DFT results

crystal; space group; system; measured; functional; volume [Å³ per atom]
MnFeGe; P-3m1; -; -; r2SCAN; 13
La4O4Se3; Imm2, no. 44; non-spin-polarized; La4O4Se3 (Amm2): volume 21.02 Å³/atom (298 K, diffraction); r2SCAN+rVV10; 21
potassium manganese fluoride (KMnF4); P-1, no. 2; -; KMnF4 (P21/c): volume 14.23 Å³/atom (diffraction); PBE; 18
cobalt chromium oxide (CoCrO3); R3c, no. 161; -; -; PBE; 9
P2S8; P1, no. 1; -; -; r2SCAN+D4; 24
KB3O5; C2/c, no. 15; -; -; r2SCAN; 12
BaSrHg2O4; R-3m; -; -; HSEsol; 21
barium manganese titanium oxide (Ba2MnTiO6); R-3m, no. 166; -; -; r2SCAN; 13
sodium iron chloride (NaFeCl4); P21/c, no. 14; -; NaFeCl4 (P212121): volume 26.45 Å³/atom (diffraction); r2SCAN+U+rVV10; 23
barium copper cadmium sulfide (Ba2Cu2CdS4); P-4m2, no. 115; -; -; r2SCAN; 22
K2GeF6; Fm-3m; -; K2GeF6 (P-3m1): volume 14.13 Å³/atom (diffraction); r2SCAN; 15
BiCuOSe; P4/nmm; -; -; r2SCAN+rVV10; 17
Cs2PbCl2F4; I4/mmm, no. 139; -; -; r2SCAN+rVV10; 23
As2O; Pmmn, no. 59; -; -; r2SCAN+rVV10; 21
sodium lutetium telluride (NaLuTe2); P63/mmc, no. 194; -; -; r2SCAN; 31
HfWO5; P4/nmm; -; -; HSE06; 15